{"formula": "orthorhombic WPtPd", "sg": "Imm2", "xc": "EAM (force field)", "V/N [A^3/atom]": 16}
{"formula": "trigonal SrGaSnH", "sg": "P3m1", "xc": "DFT (PBEsol)", "V/N [A^3/atom]": 21, "experiment": "volume 22.59 Å³/atom (diffraction)"}
{"formula": "orthorhombic InGaP2", "sg": "Pmn21", "xc": "PET-OMAD-S+D3(BJ) (machine-learned potential)", "V/N [A^3/atom]": 22}
{"formula": "tetragonal Ti2Ag", "sg": "I4/mmm", "xc": "DFT (PBEsol)", "V/N [A^3/atom]": 17}
{"formula": "tetragonal LaNbSe4", "sg": "I41/a", "case": "-2% biaxial strain parallel to (001)", "xc": "DFT (PBE)", "V/N [A^3/atom]": 28}
{"formula": "CoPtSi2", "sg": "Pmc21", "xc": "DFT (PBEsol)", "V/N [A^3/atom]": 13}
{"formula": "monoclinic Al4SbPAs2", "sg": "Pm", "case": "uniaxial strain ∥ [001]: +1.5%", "xc": "GFN1-xTB (tight binding)", "V/N [A^3/atom]": 22}
{"formula": "B2 TaW", "xc": "DFT (r2SCAN)", "V/N [A^3/atom]": 17}
{"formula": "beta-AlNi", "xc": "SevenNet-l3i5 (machine-learned potential)", "V/N [A^3/atom]": 12, "experiment": "volume 11.96 Å³/atom (diffraction)"}
{"formula": "HfTaO4", "sg": "P21/c", "xc": "MACE-MPA-0 (machine-learned potential)", "V/N [A^3/atom]": 12}
{"formula": "hexagonal CdHgTe2", "sg": "P-6m2", "case": "initial structure: P-6m2", "xc": "DFT (r2SCAN)", "V/N [A^3/atom]": 35}
{"formula": "trigonal NaLiNbSe2", "sg": "P3m1", "xc": "vdW-DF-cx", "V/N [A^3/atom]": 22}
{"formula": "tetragonal Sr2TiN2Br2", "sg": "I4/mmm", "case": "uniaxial strain ∥ [001]: -0.8%", "xc": "PET-OMAD-S (machine-learned potential)", "V/N [A^3/atom]": 20}
{"formula": "YNbO4", "sg": "P21", "xc": "DFT (PBE)", "V/N [A^3/atom]": 12, "experiment": "YNbO4 (C2/c): volume 12.36 Å³/atom (diffraction)"}
{"formula": "L12 PdAu3", "sg": "Pm-3m", "case": "-1.5% uniaxial strain along [001]", "xc": "PET-OMat-S (machine-learned potential)", "V/N [A^3/atom]": 17}
{"formula": "SnCuO2", "sg": "P4mm", "xc": "PBE+D3(BJ)", "V/N [A^3/atom]": 16}
{"formula": "TlGaSeTe", "sg": "Fmmm", "case": "+1.6% uniaxial strain along [100]", "xc": "DFT (PBEsol)", "V/N [A^3/atom]": 28}
{"formula": "monoclinic NbWMo2S8", "sg": "Cm", "case": "3 GPa", "xc": "GFN1-xTB (tight binding)", "V/N [A^3/atom]": 16}
{"formula": "orthorhombic SiGeC14", "sg": "Imm2", "xc": "GFN1-xTB (tight binding)", "V/N [A^3/atom]": 7}
{"formula": "PbSiGe2", "sg": "P3m1", "xc": "DFT (r2SCAN)", "V/N [A^3/atom]": 26}
{"formula": "tetragonal SrTiO3", "case": "uniaxial strain ∥ [001]: +1%", "xc": "DFT (PBEsol)", "V/N [A^3/atom]": 12, "experiment": "unstrained SrTiO3 (I4/mcm): volume 11.84 Å³/atom (diffraction)"}
{"formula": "tetragonal MgZn5Bi4", "sg": "P-42m", "xc": "PET-OMat-S (machine-learned potential)", "V/N [A^3/atom]": 29}
{"formula": "orthorhombic MgNi2P", "sg": "Pnma", "case": "uniaxial strain ∥ [001]: -0.5%", "xc": "PET-MAD-S 1.6 (machine-learned potential)", "V/N [A^3/atom]": 13}
{"formula": "rock-salt SnTe", "case": "3 GPa", "xc": "PW91", "V/N [A^3/atom]": 31, "experiment": "SnTe (Fm-3m) at ambient pressure: volume 31.11 Å³/atom (diffraction)"}
{"formula": "tetragonal Zn5S2Se2Te", "sg": "I-4m2", "xc": "DFT (r2SCAN)", "V/N [A^3/atom]": 22}
{"formula": "W2VN3", "sg": "C2/m", "xc": "DFT (PBEsol)", "V/N [A^3/atom]": 10}
{"formula": "HgZn5Se6", "sg": "Pm", "xc": "Stillinger-Weber (force field)", "V/N [A^3/atom]": 24}
{"formula": "rhombohedral Zr3GeO8", "sg": "R-3m", "xc": "rigid-ion Morse (force field)", "V/N [A^3/atom]": 11, "experiment": "Zr3GeO8 (I-42m): volume 10.91 Å³/atom (diffraction)"}
{"formula": "monoclinic WTiV2O8", "sg": "P2/m", "case": "4 GPa", "xc": "DFT (PBE)", "V/N [A^3/atom]": 10}
{"formula": "MgZn3O4", "sg": "Pm", "xc": "SevenNet-0 (machine-learned potential)", "V/N [A^3/atom]": 12}
{"formula": "hexagonal InGaN2", "sg": "P-6m2", "xc": "DFT (r2SCAN)", "V/N [A^3/atom]": 13}
{"formula": "rhombohedral Sc3GaO6", "sg": "R3", "case": "+1.5% biaxial strain parallel to (11-20)", "xc": "PET-MAD-S 1.6 (machine-learned potential)", "V/N [A^3/atom]": 11}